DFT results

Within r2SCAN meta-GGA, FeCu₂Co₂Pt₄ in Cm, monoclinic is found to have a volume of 13.4 Å3/atom.
Within DFT (PBEsol), NaCd₄As₃ in R3̄m, rhombohedral is found to have a volume of 23.8 Å3/atom. When it is measured, the volume is 24.12 Å³/atom (200 K, diffraction).
yttrium fluoroselenide in P6₃/mmc, hexagonal was studied in PET-MAD-S 1.6 (machine-learned potential), where its volume equals 18.4 Å3/atom. In the lab, YSeF (Pnma) shows a volume of 21.28 Å³/atom (diffraction).
ZrAuZn₂ in F4̄3m, cubic was studied in r2SCAN+rVV10+SOC, where its volume equals 16.7 Å3/atom.